Computed values

LiF (F-43m) | PBE | volume 10.4 Å³/atom; vs measured: LiF (Fm-3m): volume = 8.17 Å³/atom (diffraction)
antiperovskite Sc3BIn | PBEsol | volume 19.9 Å³/atom; vs measured: volume = 18.96 Å³/atom (diffraction)
ordered LiAl0.25Ga0.75O2 (P1), -1.2% biaxial strain in the (001) plane | r2SCAN | volume 10.4 Å³/atom
NaFeSn2O6 (C2/c), -1.6% biaxial strain in the (001) plane | r2SCAN (remark: not the ground state) | volume 13.7 Å³/atom
SnTiO2 (P-6) | PBEsol | volume 14.0 Å³/atom
Mg2TiGeO6 (R3) | LDA | volume 9.7 Å³/atom
PtAu (R-3m), -1.6% biaxial strain in the (0001) plane | EAM (force field) | volume 16.7 Å³/atom
ScYAlN3 (P3m1) | PBE | volume 11.5 Å³/atom
CsCl-type rubidium chloride, +1% biaxial strain in the (110) plane | PBE | volume 32.6 Å³/atom; vs measured: unstrained RbCl (Fm-3m): volume = 35.63 Å³/atom (diffraction)
VWN2 (P4/mmm) | PBE | volume 9.7 Å³/atom
In3NPAs (P3m1), +1.5% uniaxial strain along [0001] | PBE+D3(BJ) | volume 23.4 Å³/atom
Na2Be3S4 (P-6m2), +2.4% biaxial strain in the (0001) plane | PBEsol | volume 20.6 Å³/atom
InAl2PAs2 (I-4m2) | PBEsol | volume 23.6 Å³/atom
ordered Ta1.5Nb0.5O5 (Amm2), +0.5% uniaxial strain along [100] | CHGNet 0.3.0 (machine-learned potential) | volume 18.1 Å³/atom
ordered Sn0.5Si0.5O2 (P-421m) | TPSS | volume 10.0 Å³/atom
Ta2O4S (C2/m) | SevenNet-0 (machine-learned potential) | volume 21.3 Å³/atom